We ran HISS on substitutional Re on the Mn site (ReMn) in MnLiCs2O4 (space group Cmc21) (1/4 substitution) and found that its calculated width of the largest electronic gap close to E_F is 2.788 eV, its calculated occupied-unoccupied gap is 2.788 eV, its total spin moment m_s of the cell is 6 Bohr magnetons and its largest local magnetic moment (spin contribution) is 1.698 Bohr magnetons.

We ran ωB97X on substitutional P on the O site (PO) in Bi2Sr2O2S3 (space group C2/m) (1/6 substitution) and found that its calculated width of the largest electronic gap close to E_F is 5.732 eV, its calculated occupied-unoccupied gap is 5.732 eV, its total spin moment m_s of the cell is 1 Bohr magnetons and its largest local magnetic moment (spin contribution) is 0.370 Bohr magnetons.

When substitutional S on the Cl site (SCl) in CsICl6 (space group R-3m) (1/24 substitution) is calculated with r2SCAN+D4, the calculated width of the largest electronic gap close to E_F is 1.100 eV and the calculated occupied-unoccupied gap is 0.976 eV.

When substitutional Au on the Mg site (AuMg) in double perovskite La2MgGeO6 (1/7 substitution) is calculated with DFT-r2SCAN, the calculated width of the largest electronic gap close to E_F is 2.793 eV and the calculated occupied-unoccupied gap is 0.000 eV.

When ScCd3InO6 (space group R3m) is calculated with vdW-DF-C09, the calculated width of the largest electronic gap close to E_F is 0.381 eV and the calculated occupied-unoccupied gap is 0.381 eV.

When Sb substituting for Ga (site 1 of 2) in hexagonal Ga2S3 (space group P61) (1 in 12) is calculated with DFT (LDA), the calculated width of the largest electronic gap close to E_F is 1.629 eV and the calculated occupied-unoccupied gap is 1.629 eV. In experiments on undoped Ga2S3 (α), the band gap is 3.42 eV (77 K, transmission and reflectivity).

When Hf substituting for Mg in Mg2SiO4 (space group Fd-3m) (1 in 8) is calculated with DFT-HSE06, the calculated width of the largest electronic gap close to E_F is 4.838 eV and the calculated occupied-unoccupied gap is 1.846 eV. In experiments on undoped Mg2SiO4 (forsterite, Pnma), the band gap is 8.7 eV (300 K, normal-incidence specular reflectance).

We ran DFT-HSE06 on cubic indium nitride and found that its calculated width of the largest electronic gap close to E_F is 0.516 eV and its calculated occupied-unoccupied gap is 0.516 eV. Measurements on it find a band gap of 0.61 eV (zincblende, direct).

When cubic barium stannate (space group Pm-3m) is calculated with B3PW91, the calculated width of the largest electronic gap close to E_F is 2.712 eV and the calculated occupied-unoccupied gap is 2.712 eV. In experiments on BaSnO3 (Pm-3m), the band gap is 2.99 eV (cubic perovskite, single crystal, 298 K, indirect, melt-grown, undoped, optical absorption).

When Sn4PbS5 (space group I4) is calculated with HISS, the calculated width of the largest electronic gap close to E_F is 0.607 eV and the calculated occupied-unoccupied gap is 0.607 eV.

We ran DFT-HSE06 on substitutional Ni on the Sn site (NiSn) in TiSn2O4 (space group P42/mbc) (1/8 substitution) and found that its calculated width of the largest electronic gap close to E_F is 1.861 eV, its calculated occupied-unoccupied gap is 1.861 eV, its total spin moment m_s of the cell is 2 Bohr magnetons and its largest local magnetic moment (spin contribution) is 1.666 Bohr magnetons. In the lab, undoped TiSn2O4 (P42/mbc) shows a band gap of 1.5 eV (powder, surface photovoltage spectroscopy).

When Rh substituting for Mg in MgGeP2 (space group I-42d) (12.5% Rh) is calculated with DFT-PBEsol, the calculated width of the largest electronic gap close to E_F is 0.333 eV and the calculated occupied-unoccupied gap is 0.000 eV. When undoped MgGeP2 (sphalerite, F-43m) is measured, the band gap is 2.0 eV.

We ran BEEF-vdW on Nb2Ag5ZnS8 (space group C222) (far configuration) and found that its calculated width of the largest electronic gap close to E_F is 1.069 eV and its calculated occupied-unoccupied gap is 0.156 eV.

We ran DD-r2SCANH on substitutional In on the Al site (InAl) in LuAP (LuAlO3) (space group Imma) (1/8 substitution) and found that its calculated width of the largest electronic gap close to E_F is 7.257 eV and its calculated occupied-unoccupied gap is 7.257 eV.

When a neutral Ga antisite on the Li site (GaLi) (site 1 of 2) in GaLi3Cs2O4 (space group Ibam) (40 atoms per supercell) is calculated with evGW0@PBEsol, the calculated width of the largest electronic gap close to E_F is 3.670 eV and the calculated occupied-unoccupied gap is 3.670 eV.

We ran DFT-HSE06 on a neutral O vacancy defect (VO) (site 5 of 8) in TiGeO4 (space group Cm) (36 atoms per supercell) and found that its calculated width of the largest electronic gap close to E_F is 2.876 eV and its calculated occupied-unoccupied gap is 2.876 eV.

When substitutional Cu on the Zn site (CuZn) (site 6 of 6) in Zn3S2Se (space group Pm) (1/12 substitution) is calculated with DFT-HSE06, the calculated width of the largest electronic gap close to E_F is 2.654 eV and the calculated occupied-unoccupied gap is 0.000 eV.

When Cu2BeCl4 (space group I-42m) is calculated with CAM-B3LYP, the calculated width of the largest electronic gap close to E_F is 7.179 eV and the calculated occupied-unoccupied gap is 7.179 eV.

We ran r2SCAN+D3(BJ) on substitutional Sn on the As site (SnAs) (site 6 of 6) in ordered GaP0.125As0.75Sb0.125 (space group Pm) (1/12 substitution) and found that its calculated width of the largest electronic gap close to E_F is 0.331 eV and its calculated occupied-unoccupied gap is 0.000 eV.

We ran DFT-HSE06 on a neutral Lu antisite on the Ba site (LuBa) (site 2 of 2) in InLuBa2Se5 (space group P21) (36 atoms per supercell) and found that its calculated width of the largest electronic gap close to E_F is 1.972 eV and its calculated occupied-unoccupied gap is 0.000 eV.

When substitutional F on the O site (FO) (site 15 of 15) in Al10Ge2O19 (space group Cmc21) (1/38 substitution) is calculated with DFT-r2SCAN, the calculated width of the largest electronic gap close to E_F is 1.607 eV and the calculated occupied-unoccupied gap is 0.867 eV.

When manganese telluride (MnTe) (space group I-4m2) is calculated with DFT-HSE06, the calculated width of the largest electronic gap close to E_F is 2.940 eV, the calculated occupied-unoccupied gap is 2.940 eV and the largest local magnetic moment (spin contribution) is 4.617 Bohr magnetons. When MnTe (NiAs type, P63/mmc) is measured, the optical gap is 1.3 eV (bulk, p-d transition) and the ordered moment is 5 μB (for Mn).

We ran LMBJ on substitutional Hg on the Zn site (HgZn) (site 2 of 2) in Ta2Zn3O8 (space group C2/c) (1/6 substitution) and found that its calculated width of the largest electronic gap close to E_F is 4.689 eV and its calculated occupied-unoccupied gap is 4.689 eV. Measurements on undoped Ta2Zn3O8 (C2/c) find a band gap of 4.5 eV (powder, UV-Vis diffuse reflectance).

When substitutional Sr on the Gd site (SrGd) in gadolinium stannate (Gd2Sn2O7) (space group Fd-3m) (1/8 substitution) is calculated with DFT-HSE06, the calculated width of the largest electronic gap close to E_F is 4.204 eV, the calculated occupied-unoccupied gap is 0.000 eV, the total spin moment m_s of the cell is 48 Bohr magnetons and the largest local magnetic moment (spin contribution) is 6.847 Bohr magnetons. Experiment gives undoped Gd2Sn2O7 (Fd-3m) a band gap of 4.9 eV (experimental value quoted from Pei et al.).